Q: What does HSE06 give for Ti₂GeC (R3̄m, #166)?
A: The theoretical band gap is 0.0 eV.
In the lab, Ti2GeC (P63/mmc) shows a band gap of 0 eV (a metal, no gap).

Task: estimate the r²SCAN result for BaSr₂NiSi₂O₈ (P3̄m1, #164).
Answer: lowest zone-centre optic mode frequency (negative when imaginary) 65.67 1/cm

Q: What does PBEsol give for SrAgIn₂Sn (I4mm, #107)?
A: The theoretical band gap is 0.0 eV.

Q: What does PBEsol give for RbClF₂ (R3̄m, #166) (remark: doubtful)?
A: The directional harmonic mean hole mass ⟨1/mh*⟩⁻¹ is 3.787 m_e.